Simulation summary

BaPbTi₂O₆ (P4/mmm), biaxially strained by -0.75% in the (001) plane | PBEsol | unit cell dimension a 3.922 Å | cell length c 7.936 Å | theoretical density 7.296 g/cm³ | average nearest-neighbor distance ⟨dNN⟩ 2.127 Å | d_min(Ti–first shell) 1.956 Å | longest Ti bond length in the first coordination shell 2.012 Å
ordered In₀.₅Al₀.₅P (P4̄m2), under uniaxial strain of +2% in the [001] direction | GW (G0W0 from PBEsol) | calculated lowest direct band-gap energy E_dir 2.376 eV; vs expt.: In0.5Al0.5P (alloy, F-43m): smallest direct gap 2.69 eV (film, 5 K)
tetragonal TiRh, +3.6% (001) biaxial strain, out-of-plane dimension fixed | PW91 | density of states within about 0.2 eV of the Fermi energy 1.400 states/eV per atom | ⟨vF⟩ 3.203 10⁵ m/s | strain energy per atom 41.09 meV atom⁻¹ | ⟨σ∥⟩ (tension positive) 11.64 GPa
Ba2ZrTiO6 (P4/mmm), +1.6% uniaxial strain along [001], other dimensions held | HSE06 | calculated lowest direct band-gap energy E_dir 3.671 eV
α-sodium disulfide, +2.4% (0001) biaxial strain, out-of-plane dimension fixed | PBE | direction-averaged hole mass mh (harmonic mean) 1.106 m_e | strain energy per atom 4.623 meV atom⁻¹ | ⟨σ∥⟩ (tension positive) 1.526 GPa
Hf₂Zr₂CN₃ (R3̄m) | PET-OMat-S (machine-learned potential) | compression modulus 232 GPa
ordered NaTa₀.₅Nb₀.₅O₃ (R3) | PBEsol | formation enthalpy -2.67 eV/atom
MnFeNi₂P₂ (Pmn2₁) | PET-OMat-S (machine-learned potential) | formation enthalpy -0.53 eV/atom
ferroelectric sodium nitrite, under uniaxial strain of +0.8% in the [010] direction | PBE | lowest zone-center optical phonon frequency (negative if imaginary) 126.3 cm⁻¹
wurtzite indium antimonide (P6₃mc) | SevenNet-0 (machine-learned potential) | GH 12.79 GPa | VRH Young's modulus 34.43 GPa | elastic tensor component C11 54.68 GPa | elastic tensor component C12 30.34 GPa | elastic tensor component C13 25.66 GPa | elastic tensor component C33 62.13 GPa; vs expt.: InSb (F-43m): shear modulus 22.1 GPa (isotropic average of measured elastic constants); InSb (zincblende, F-43m): Young's modulus 61.9 GPa (isotropic polycrystal average)
ordered Mo₀.₅W₀.₅O₃ (Amm2), biaxially strained by +0.8% in the (001) plane | LDA (remark: doubtful: it includes the strain energy of another functional's geometry) | strain energy per atom 3.364 meV atom⁻¹
AgGaSeTe (Cm), under uniaxial strain of -1.6% in the [001] direction | PBEsol | volume per atom 22.0 Å^3/atom
Ta₂Nb₂CN₃ (P6̄m2), biaxially strained by +0.8% in the (0001) plane | SCAN (remark: doubtful) | density of states within about 0.2 eV of the Fermi energy 0.363 states/eV per atom
ordered W₂Ga₀.₅Al₀.₅C (P6̄m2), under uniaxial strain of +0.5% in the [0001] direction | SCAN | density of states within about 0.2 eV of the Fermi energy 0.528 states/eV per atom
delta-MoN (P63mc), -1.2% biaxial strain in the (0001) plane | PET-MAD-S 1.6 (machine-learned potential) | strain energy per atom 3.928 meV atom⁻¹ | ⟨σ∥⟩ (tension positive) -5.348 GPa
Sc2GeSiO7 (Cm) | optB88-vdW | CBM effective mass 2.30 m_e